Computed values

formula, symmetry, functional, incompressibility [GPa], experiment
AuCs3I2, I4/mmm, PET-MAD-S 1.6+D3(BJ) (machine-learned potential), 10, -
Zr4Te3Se, I4mm, PBEsol, 65, -
Ir2LiGe2, I4/mmm, PBEsol, 130, -
In5Ti3, Pmmm, HSE06, 95, -
W2Nd2O9, P-1, MACE-MPA-0+D3(BJ) (machine-learned potential), 109, -
CdZnMgSe2Te, Cm, PET-OMAD-S (machine-learned potential), 47, -
RbRhS2, P-3m1, PBEsol, 72, -
Ga4NAs2Sb, I-4, PBEsol, 79, -
PtTi2W, P4/mmm, LDA, 231, -
ZnTi3C, Pm-3m, PBEsol, 162, -
MoNbZr, P3m1, HSE06, 161, -
GaIrBe4, F-43m, SevenNet-0+D3(BJ) (machine-learned potential), 205, -
SrNiLiGa, R3m, MACE-MPA-0 (machine-learned potential), 39, -
Pd7Y, Fm-3m, HSE12, 147, -
HgCd3STe3, Pm, Stillinger-Weber (force field), 46, -
AuRu2Y3, P4/mmm, PBEsol, 113, -
RuIrMn2Y2Ge4, C222, PBEsol, 141, -
Au3AgPd4, R-3m, PBEsol, 182, -
NiFe7, R-3m, SevenNet-l3i5 (machine-learned potential), 154, -
Pb4Sn5Si3, P3m1, PBEsol, 42, -
cubic gallium monoarsenide, -, AFQMC, 86, "bulk modulus 74.8 GPa (single crystal, 300 K, from single-crystal elastic constants)"
PbF2, Fm-3m, AFQMC, 80, "bulk modulus 63 GPa (at 296 K, from adiabatic elastic data)"
MgLi2Cl2Br2, Cmmm, PBEsol, 25, -
GaInCu2Ti2, P-6m2, PET-OMAD-S (machine-learned potential), 117, -
Pb7SnSe8, P4/mmm, PET-OMat-S (machine-learned potential), 43, -
hR24-tungsten triboride, R-3m, PBEsol, 301, -
SrBa2NAs, P4/mmm, PET-MAD-S 1.6+D3(BJ) (machine-learned potential), 47, -
Zn3Zr2Hf, P4/mmm, PBEsol, 122, -
RuSn, Pm-3m, PET-OMAD-S (machine-learned potential), 175, -
SnZn2AuLa, I4mm, SevenNet-l3i5 (machine-learned potential), 66, -
HgCdTeSe, Cm, PBEsol, 46, -
In2PAs, I-42d, PBEsol, 61, -